Computed values

We ran hybrid DFT (HSE06) on the (010) surface of BeZn2S3 (space group Imm2) (11.0 Å film) and found that its computed band gap is 4.0 eV.
When the (100) facet of V2AuS4 (space group Imm2) (6.3 Å film) is calculated with DFT (r2SCAN), the computed band gap is 0.0 eV.
In the lab, bulk GeI2 (P-3m1) shows a band gap of 2.59 eV (optical measurement). We ran HISS on a freestanding sheet of GeI2 (space group R-3m) (3 layers) and found that its computed band gap is 2.9 eV.
When SnGeTe2S2 (space group C2) is calculated with hybrid DFT (HSE06), the computed band gap is 1.7 eV.